DFT-r2SCAN gives AgBiP2S6 in P-1 (remark: it relaxed far from the starting structure) a formation energy of -0.34 eV per atom.

r²SCANh gives Bi2Ga4O9 in Pbam a formation energy of -1.85 eV per atom.

LAK predicts that GdVO4 in I41/amd has a formation energy of -3.29 eV per atom.

r²SCAN0 gives AlB2-type HoB2 a formation energy of -0.68 eV per atom.

LAK gives the barium silver tin sulfide BaAg2SnS4 in I222 a formation energy of -0.97 eV per atom.

vdW-DF2 gives spinel CoCr2O4 a formation energy of -2.03 eV per atom. Experiment gives it a formation enthalpy of -1430 kJ/mol (298 K, thermochemical tables).

optB86b-vdW gives La3S4 in I-43d a formation energy of -2.31 eV per atom. When it is measured, the formation enthalpy is -401 kcal/mol, or -2.48 eV/atom (298 K).

r²SCAN-L predicts that C14 Laves phase NbFe2 has a formation energy of -0.12 eV per atom. As measured, NbFe2 (P63/mmc) has a formation enthalpy of -40.8 kJ/mol (C14 Laves (MgZn2 type), drop solution calorimetry).

r²SCAN+rVV10 predicts that delafossite CuAlO2 in R-3m has a formation energy of -2.33 eV per atom.

r²SCANh predicts that the lead copper oxide PbCu2O2 in C2/c has a formation energy of -0.81 eV per atom.

r²SCAN0 predicts that zincblende AlAs in F-43m has a formation energy of -0.70 eV per atom. As measured, it has a formation enthalpy of -28 kcal/mol.

r²SCAN+rVV10 gives Rb2In2(Te4O10)(TeO3)2 in P-1 a formation energy of -1.44 eV per atom.

optB86b-vdW predicts that TiOCl in Pmmn has a formation energy of -2.53 eV per atom. In the lab, it shows a formation enthalpy of -180 kcal/mol, or -2.6 eV/atom (298 K).

PET-OMATPES (a learned potential that was trained on r²SCAN), at its own relaxed structure and not DFT's predicts that scheelite-type BaMoO4 in I41/a has a formation energy of -2.77 eV per atom. As measured, BaMoO4 (I41/a) has a formation enthalpy of -373.8 kcal/mol (298 K).

optB86b-vdW gives tetragonal Nb5Ge3 a formation energy of -0.51 eV per atom.

revPBE predicts that Li2WO4 in R-3 has a formation energy of -2.21 eV per atom. In experiments on it, the formation enthalpy is -1604 kJ/mol (trigonal).